Computed values

Formula  Symmetry  Case  Theory  Remark  Result  lab value
amorphous In-Ga oxide (In:Ga = 1:1)  -  O atom (bonded to 1 In and 2 Ga at 1.90 to 2.07 Å), defect-free, quenched sample 1  r2SCAN  such values missed their lab check; a learned potential made the glass  ¹⁷O C_Q 5.80 MHz; electric-field-gradient (EFG) asymmetry η 0.27  -
periclase (MgO)  -  S substituting for O (SO), charge 0, atom: O with 6 Mg at 1.97 to 2.13 Å, 4.2 Å from the defect  r²SCAN ΔSCF  such values missed their lab check  O 1s binding energy shift with respect to the pristine bulk 0.17 eV; O 1s initial-state CLS vs. defect-free bulk 0.13 eV; screening contribution to the O 1s binding-energy shift with respect to the pristine crystal 0.04 eV  -
the gas-phase reaction MoCl4 + NH3 → MoCl3(NH2) + HCl  -  -  CCSD(T)//PBE0-D3(BJ)  not checked against measurements; the barrier from the reactants' complex may be much higher  enthalpy of activation at 298 K (one step, relative to separated reactants) 50.6 kJ/mol  -
gas-phase dipolar dissociation e⁻ + B(NH₂) → B⁺ + NH₂⁻ + e⁻  -  -  B2GP-PLYP-D3(BJ)//ωB97X-D3(BJ)  not checked against measurements  Eth (thermochemical, 0 K) 13.32 eV  -
Nb₅Ni₄P₄  I4/m  -  r2SCAN  -  a 9.930 Å; lattice constant c 3.511 Å  a = 9.93, c = 3.524 Å
O solute at the bcc W Σ7 (321)[1̄11] STGB  -  interstitial impurity, 5.32 impurity atoms per nm²  PBEsol + Landauer transport  the same calculation in r2SCAN missed its lab check on pure metals' clean boundaries; the solute changed the boundary's structure; may not be converged  solute-induced increase in specific grain boundary resistance 0.6 fΩ m²; specific resistance 1.70 fΩ m²; average reflection probability R 60.9 %; area-normalised Landauer conductance, G/A 0.3579 ×10¹⁵ S/m²  -
TMS-functionalized α-cristobalite SiO₂(101) with 2.4 O-TMS and 2.4 OH per nm²  -  C atom (in C2H6N; bonded to 3 H and N; C-N 1.46 Å; one of 2 alike) of reacted Sn(NMe2)4 (split into C4H12N2Sn (with no bond to the surface), C2H6N (on Si) and C3H9N (with CH3 from the slab, with no bond to the surface)), θ = 0.61 nm⁻²  r²SCAN on r²SCAN+rVV10 geometries  one of several forms of this termination; other products may be lower  ground-state Bader charge of C 0.32 e; Bader charge on core-ionised C, counting the hole's positive charge -0.75 e; adsorbate Bader electron gain in the core-hole state (overstates charge transfer) 0.17; range (max − min) of C 1s shifts over like atoms in the initial-state approximation 0.15 eV  -
gaseous SeO2F  -  name: fluorodioxoselenium  ωB97X-D3(BJ)  -  zero point energy (ZPE) 0.214 eV  -
rutile GeO₂  P4₂/mnm  Si substituting for Ge complexed with a missing O atom (SiGe–VO), q = +2  r2SCAN  such values missed their lab check  initial-state O 1s core-level binding energy shift relative to the pristine crystal for an atom 3.3 Å from the defect center (higher value of 2 inequivalent site types at that distance) 1.30 eV; O 1s binding-energy shift from the defect-free crystal in the initial-state approximation (average of 2 atoms 4.6 Å from the defect center) 0.87 eV  -
pair of neutral Cu and Br atoms in vacuum  -  lowest-energy spin-unrestricted solution found  scalar-relativistic r²SCAN  -  ⟨S²⟩ at 1.2 Å 0.00; ⟨S²⟩ at 1.3 Å 0.00; ⟨S²⟩ at 1.4 Å 0.00; ⟨S²⟩ at 1.5 Å 0.00; ⟨S²⟩ at 1.6 Å 0.00; ⟨S²⟩ at 1.8 Å 0.00  -
trimethyl(pyrrolidino)silane adsorbed on hydroxylated α-Al2O3(0001), with 15.3 bridging OH per nm²  -  molecular adsorption, coverage 0.73 nm⁻²  ωB97M-V//r²SCAN+rVV10  not checked against measurements  adsorption energy, negative when adsorption is favourable -0.97 eV  -
amorphous In2O3  -  O atom (bonded to 3 In; to 4 In without the defect; 3.07 Å from the defect) at an O vacancy holding one H (charge -1; as H on metal; the missing O was bonded to 3 In; nearest metals In at 2.1 Å, In at 2.4 Å, In at 2.5 Å, In at 3.2 Å and In at 3.6 Å)  HSE06 on r²SCAN geometries  such values missed their lab check; a learned potential made the glass; it may ionize in a larger cell; metals trap two of the electrons, and in HSE06 such forms are almost never as stable as charge +1; includes a lasting rearrangement of the glass  ¹⁷O C_Q 5.80 MHz  -
Ni2Si  Pnma  C trapped at a vacancy of Si, C next to 6 Ni, including the vacancy's formation, C taken from diamond, removed Si referred to the pure element  PBEsol on rescaled r²SCAN geometries  not checked against measurements  dissolution energy neglecting zero-point vibrations 3.66 eV  -
bulk solid phase of CuCl₂  C2/m  etch reaction CuCl2(s) + NH3(g) → CuCl2(NH3)(g)  r²SCAN+rVV10  -  overall reaction energy, normalised to the number of atoms removed 0.67 eV  -
diamond cubic Si  Fd-3m  Al on Si's site next to interstitial Co, charge 0, spin 1, about C3v symmetry, nucleus: Co with 1 Al at 2.42 Å and 9 Si at 2.47 to 2.77 Å, part of the defect and with the most spin  r²SCAN on HSE06 geometries  not checked against measurements  CQ(⁵⁹Co) 7.21 MHz  -
clean (0001) surface of ruthenium  -  TiCl4 adsorbed on a full inhibitor layer of aniline (bound by aniline → C6H6N* + ½ H2; 1.9 per nm²), 1.57 nm² supercell  r²SCAN+rVV10  not checked against measurements  adsorption energy for molecular (undissociated) adsorption, negative if favourable -2.79 eV  -
wurtzite ZnO with Na on 8.33% of the cation sites and Y on 8.33% of the cation sites  -  stress-free, one quasi-random Zn40Na4Y4O48 cell  r2SCAN  not checked against measurements  square of the thickness-mode electromechanical coupling factor kt 12.8 %  -
hydroxylated monoclinic ZrO₂(1̄11) facet bearing 4.5 bridging OH groups per square nanometer  -  reaction O-H* + Ru(dmbd)(CO)3 → O-Ru(CO)3(dmbd·H)* (Ru(dmbd)(CO)3 = tricarbonyl(2,3-dimethylbutadiene)ruthenium), 1.33 nm² supercell  optB88-vdW//r²SCAN+rVV10  r2SCAN+rVV10 missed its lab check on barriers; a higher saddle may lie on the way; a lower path may exist  ETS − EIS, with the adsorbed state as initial state (IS) 1.52 eV; transition-state energy referenced to the reactants at infinite separation 0.53 eV  -
gas-phase reaction AuMe3(CO) → AuMe3 + CO  -  -  a collision-limit estimate on ωB97M(2)//PBE0-D3(BJ)  not checked against measurements  log₁₀ of the upper-bound high-pressure-limit rate coefficient in s⁻¹ at 200 °C 7.1; log₁₀ of the upper-bound high-pressure-limit rate coefficient in s⁻¹ at 300 °C 9.0; log₁₀ of the upper-bound high-pressure-limit rate coefficient in s⁻¹ at 400 °C 10.4  -
the gas-phase dissociation AsHF2⁻ → AsF2 + H⁻  -  -  ωB97M-V//ωB97X-D3(BJ)  not checked against measurements  ΔE_diss(0 K) 2.86 eV  -
a-InGaZnO₄ (low density, 5.24 g/cc)  -  In atom (bonded to 5 O at 2.08 to 2.17 Å), pristine structure from quench run 1  r²SCAN with semicore states  such values missed their lab check, which had only other elements; a learned potential made the glass  C_Q(¹¹⁵In) -224 MHz  -
oxygen vacancy with 2 incorporated hydrogen atoms near the interface of amorphous HfO₂ on amorphous In₂O₃  -  5.4 Å into the a-HfO₂ from interface 1  HISS  one site in one model; a nearby site is lower; a lower state of another sort isn't counted; a lower structure may be missing; the passivant doesn't stay bonded at the defect; not checked against measurements  passivation reaction energy referenced to H₂ molecules, with the Fermi level at mid-gap of amorphous In₂O₃ (negative = exothermic) -4.05 eV  -
amorphous mixed oxide of indium, gallium and zinc in the atomic proportions 5:1:6  -  Zn atom (bonded to 4 O at 1.99 to 2.05 Å), pristine structure from quench run 4  HSE06 on r²SCAN geometries  such values missed their lab check; a learned potential made the glass  C_Q(⁶⁷Zn) 16.1 MHz  -
amorphous mixed oxide of indium, gallium and zinc in the atomic proportions 4:1:1  -  O atom (of a hydroxyl; neighbours In at 2.06 Å (which has 5 O), In at 2.12 Å (6 O); H at 0.974 Å; 0.97 Å from the defect) at interstitial H (charge -1; as a hydroxyl; nearest metals Zn at 2.2 Å, In at 2.4 Å, In at 2.6 Å, Ga at 2.7 Å and Zn at 3.2 Å)  LAK on r²SCAN geometries  such values missed their lab check; a learned potential made the glass; the structure isn't a minimum in HSE06; metals trap two of the electrons, and in HSE06 such forms are almost never as stable as charge +1; includes a lasting rearrangement of the glass  ¹⁷O C_Q 6.62 MHz; electric-field-gradient (EFG) asymmetry η 0.82  -